Compound & Symmetry & Case & Functional & Remark & Result & measured \\
\hline
TiSnSe$_{4}$ & No. 156 & substitutional aluminum on the tin site, 1 out of 4 & vdW-DF-cx & doubtful: it includes the strain energy of another functional's geometry & substitution energy -0.97 eV & - \\
ordered Cd$_{0.125}$Zn$_{0.875}$S & No. 156 & neutral sulfur-site vacancy (site 8 of 8), 48-atom simulation cell, with respect to the elemental phases & GGA-PBE & - & formation energy 3.16 eV & - \\
TaAl & No. 166 & (11-20) slab, slab thickness = 7.3 Å & PET-OMat-S (machine-learned potential) & - & surface energy 1.80 J/m2 & - \\
RbAgHfTe$_{3}$ & No. 11 & (010) slab, slab thickness = 6.3 Å & LDA & doubtful: it includes the strain energy of another functional's geometry & surface energy 0.60 J/m2 & - \\
Sc$_{2}$InCu$_{3}$O$_{6}$ & No. 12 & - & GGA-PBEsol & - & mean electronic relative permittivity 5.813; long-wavelength refractive index (mean over directions) 2.411 & - \\
ordered Ga$_{0.5}$Al$_{1.5}$O$_{3}$ & No. 146 & neutral gallium-site vacancy, periodic cell with 40 atoms & GGA-PBEsol & - & mean outward shift of the defect site's first shell of neighbours 0.129 Å; largest shift of a host atom 0.215 Å & - \\
MnO2 & - & (100) film, about 9 Å thick & r²SCAN & not the ground state & magnetic moment 1.00 μB/atom & - \\
epsilon-Ag$_{3}$Sn & No. 59 & (100) slab, slab thickness = 11.9 Å & GGA-PBEsol & - & density of states within about 0.2 eV of the Fermi level 0.287 states/eV per atom & - \\
CrFeTe$_{2}$ & No. 164 & - & RPBE & - & magnetic moment 1.01 μB/atom & - \\
ordered Cd$_{2.5}$Zn$_{0.5}$PAs & No. 65 & - & GGA-PBEsol & - & volume 23.1 Å³/atom & - \\
zinc-blende GaSb & F-43m & Sn substituting for Sb, 1 in 16 & GGA-PBEsol & - & lattice constant a 6.108 Å; mean distance from the doped site to its 4 nearest neighbours 2.603 Å; change in volume per atom -0.203 % & - \\
AlCu & No. 123 & - & r²SCAN & - & density of states within about 0.4 eV of the Fermi level 0.279 states/eV per atom & - \\
Hf$_{5}$ZrN$_{6}$ & No. 10 & - & r²SCAN & - & density of states within about 0.4 eV of the Fermi level 0.290 states/eV per atom & - \\
BaSr$_{3}$Mg$_{2}$P$_{3}$Cl$_{3}$ & No. 8 & - & GGA-PBEsol & - & mean distance from Ba to its 9 nearest neighbours 3.456 Å; mean distance from Sr to its 9 nearest neighbours 3.371 Å & - \\
ordered Cd$_{0.5}$Hg$_{0.5}$Se & No. 156 & (11-20) slab, slab thickness = 6.6 Å & r²SCAN & doubtful: it includes the strain energy of another functional's geometry & surface energy 0.26 J/m2 & - \\
1T-CrTe2 & P-3m1 & - & LDA & - & magnetic moment 0.81 μB/atom & saturation moment per atom = 0.5667 μB \\